First-principles data

With r2SCAN, we obtain for IrSiTi [P-62m, #189] a mean atomic volume of 14.4 Å³ per atom.

Calculations on NOV [P2_1/c, #14] with PBEsol yield a compression modulus of 257 GPa.

Calculations on Ru7Al [Fm-3m] with PBEsol yield an electrical resistivity at 300 K of 16.7 μΩ cm.

With MS0, we obtain for As2LaNi2Zn [P-3m1, #164] (with the lattice vectors of MgLaNi2As2) a density of states N(E) averaged over approximately E_F ± 0.2 eV of 0.581 states/eV per atom.

Calculations on LuNaPo2 [R-3m, #166] (+1.6% [11-20] uniaxial strain) with r2SCAN yield a lowest optical-branch frequency at the BZ center (negative for an imaginary mode) of 68.48 1/cm, a mean electronic dielectric constant ε_∞ of 7.700 and a long-wavelength index of refraction (isotropic average) of 2.775.

Calculations on CInLa [P4/nmm, #129] with r2SCAN yield a formation energy from the elements of 0.29 eV atom⁻¹.

With r2SCAN, we obtain for VRuPtAu [Pmmm] (+3% biaxial strain in the (100) plane) (remark: doubtful) a density of states N(E) averaged over approximately E_F ± 0.2 eV of 0.736 states/eV per atom, a Fermi-surface average of v_F of 3.147 10⁵ m/s, a near-E_F spin polarization of 77.37 %, a maximum site-projected spin moment of 1.708 μ_B, an E_strain of 20.17 meV per atom and an average in-plane stress (σ_xx + σ_yy)/2 (tensile > 0) of 6.698 GPa.

Calculations on AlLaOTe2 [Pca2_1, #29] with PBEsol yield a m_e* of 0.48 m0.

Calculations on AuSb2Sn [Cmmm, #65] (external pressure of 0.5 GPa) with PBEsol yield a Fermi-surface average of v_F of 9.416 10⁵ m/s.

Calculations on BaBi2Mn2 [I4/mmm, #139] (external pressure of 2 GPa) with PBEsol (remark: without LO-TO splitting) yield an ω_max(Γ) of 199 1/cm.

With PBEsol, we obtain for CMgN2 [C2/m, #12] a Voigt–Reuss–Hill shear modulus of 25.62 GPa, a Hill-averaged Young's modulus of 71.03 GPa, a polycrystalline Poisson's ratio ν (Hill average) of 0.386, a polycrystalline longitudinal sound velocity of 7.480 km s⁻¹, an isotropic aggregate V_S of 3.222 km s⁻¹ and an elastic Debye temperature θ_D of 490.0 K.

With HSE06, we obtain for ordered Mg0.5Cd0.5Te [I-42d, #122] a computed electronic band gap of 2.37 eV.

With PBEsol, we obtain for BaCa8As6 [R-3] (remark: without LO-TO splitting) an ω_max(Γ) of 232 1/cm.

Calculations on NbTiZn6Zr4 [I4/mmm, #139] with rev-vdW-DF2 yield a density of states N(E) averaged over approximately E_F ± 0.4 eV of 0.703 states/eV per atom.

Calculations on CdCsF6RbZn [F-43m, #216] with CAM-B3LYP yield a Voigt–Reuss–Hill shear modulus of 32.01 GPa, a Hill-averaged Young's modulus of 83.48 GPa, a maximum phonon frequency at Γ (simulation cell) of 480.1 1/cm, a ΔH_mix relative to Rb2CdZnF6 (Fm-3m) and Cs2CdZnF6 (Fm-3m) of 2.838 meV per atom, a polycrystalline Poisson's ratio ν (Hill average) of 0.304 and a polycrystalline longitudinal sound velocity of 4.643 km s⁻¹.

Calculations on Ni2RhY [C2/m, #12] with r²SCAN+rVV10 yield a density of states N(E) averaged over approximately E_F ± 0.4 eV of 0.750 states/eV per atom, a near-E_F spin polarization of -43.91 % and a maximum site-projected spin moment of 0.533 μ_B.

Calculations on A15 AuNb3 (biaxial ε_∥ = +1.5%, (111) plane) with r²SCAN+SOC yield a density of states N(E) averaged over approximately E_F ± 0.2 eV of 1.383 states/eV per atom, an E_strain of 4.876 meV per atom and an average in-plane stress (σ_xx + σ_yy)/2 (tensile > 0) of 3.041 GPa.

With HSE06+D3, we obtain for 1T-Se2Sn [P-3m1, #164] ([11-20]–[1-100] shear strain: +4.5%) (remark: without LO-TO splitting) an ω_max(Γ) of 260 1/cm.

Calculations on GaRhSr [P4/nmm, #129] (biaxial ε_∥ = -1.5%, (001) plane) with HISS yield a computed electronic band gap of 0.00 eV.

With LDA, we obtain for AlGe2Sb [I-42d, #122] a m_e* of 0.13 m0.

With DD-RSH-CAM, we obtain for AlGa2N3 [I-4m2, #119] (biaxial ε_∥ = -0.75%, (110) plane) a computed E_g^dir of 4.356 eV. When AlGa2N3 (alloy, P63mc) is measured, the band gap is 4.09 eV (film, photoluminescence peak).

With PET-MAD-S 1.6 (machine-learned potential), we obtain for MgInAlSe4 [I-4] a mean atomic volume of 27.4 Å³ per atom.

With SevenNet-l3i5 (machine-learned potential), we obtain for In2SSc2 [R-3m, #166] a lowest optical-branch frequency at the BZ center (negative for an imaginary mode) of 35.11 1/cm.

With HSE06, we obtain for CsH6RbSi [F-43m, #216] (remark: doubtful: it includes the strain energy of another functional's geometry) a ΔH_mix relative to Cs2SiH6 (Fm-3m) and Rb2SiH6 (Fm-3m) of 4.098 meV per atom.